Eu2GeS4 (P21/m): calculated and measured properties

Density
- calculated, r²SCAN: 4.91 g/cm³
- calculated, r2SCAN+rVV10: 4.91 g/cm³
- measured: 4.8 g/cm³ (Sr2GeS4 type, X-ray density)

Volume
- calculated, r2SCAN+rVV10: 24.37 Å³/atom
- calculated, r²SCAN: 24.38 Å³/atom
- measured: 24.56 Å³/atom (diffraction)